DFT results

Within DFT (r2SCAN), Ba2OsP2 (space group #139) (at a pressure of 2 GPa) is found to have a net magnetic moment of 0.06 μB per atom.
Within hybrid DFT (HSE06), cubic silicon nitride (uniaxial strain ε = +0.8% along [110]) is found to have a mean electron effective mass of 0.37 electron masses. In experiments on Si3N4 (amorphous), the electron mass is 0.5 m_e (film, approximate value).
Within PET-MAD-S 1.6 (machine-learned potential), TaW7 (space group #65) is found to have a lowest optical phonon at the zone centre (negative if imaginary) of 127.0 cm⁻¹.
CsPbBr3 (space group Cmcm) (+2% uniaxial strain along [100]) was studied in DFT-PBEsol, where its volume equals 37.3 Å³ per atom. When unstrained CsPbBr3 (Pnma) is measured, the volume is 39.66 Å³/atom (293 K, diffraction).
Within DFT-PBEsol, LuMg3N3O3Y2 (space group #12) is found to have an elastic Debye temperature of 644.8 K.
CuMnO2 (space group #2) was studied in DFT-PBEsol, where its elastic Debye temperature equals 402.3 K.
Within rVV10, C8H9NOS (space group #2) (at a pressure of 3 GPa) is found to have a volume of 8.4 Å³ per atom. Measurements on C8H9NOS (P-1) at ambient pressure find a volume of 10.35 Å³/atom (223 K, diffraction).
Au2HgSSe3Si (space group #8) was studied in r²SCAN+D3(BJ), where its hole mass (harmonic mean over directions) equals 0.493 m_e.
V2ZrPd4Ge2Si2 (space group Immm) was studied in hybrid DFT (HSE06), where its net magnetic moment equals 0.47 μB per atom.
Ga2Al3As4Sb (space group Imm2) was studied in PET-OMat-S (machine-learned potential), where its shear modulus (Hill average) equals 36.62 GPa, its Young's modulus (Hill average) equals 91.34 GPa, its Poisson's ratio (Hill average) equals 0.247, its Vickers hardness (empirical estimate) equals 5.529 GPa, its longitudinal speed of sound in a polycrystal equals 5.045 km/s and its transverse speed of sound in a polycrystal equals 2.923 km/s.
Within PET-OMat-S (machine-learned potential), AgCu2Ga5 (space group #8) is found to have a shear modulus (Hill average) of 10.23 GPa, a Young's modulus (Hill average) of 29.18 GPa, a Poisson's ratio (Hill average) of 0.426, a longitudinal speed of sound in a polycrystal of 3.282 km/s, a transverse speed of sound in a polycrystal of 1.177 km/s and an elastic Debye temperature of 156.7 K.
NiPt3Si8 (space group #221) was studied in hybrid DFT (HSE06), where its computed band gap equals 0.00 eV.
TaMoAsP (space group Imm2) was studied in DFT (LDA), where its density of states within about 0.2 eV of the Fermi level equals 0.404 states/eV per atom and its mean Fermi velocity equals 4.554 10⁵ m/s.
K9NTe3 (space group #221) was studied in DFT-PBEsol, where its volume equals 35.9 Å³ per atom.
Within EAM (force field), Co6Mo7 (space group #166) is found to have a volume of 14.1 Å³ per atom.
C5Si4Ta (space group #156) was studied in SCAN, where its computed band gap equals 0.00 eV.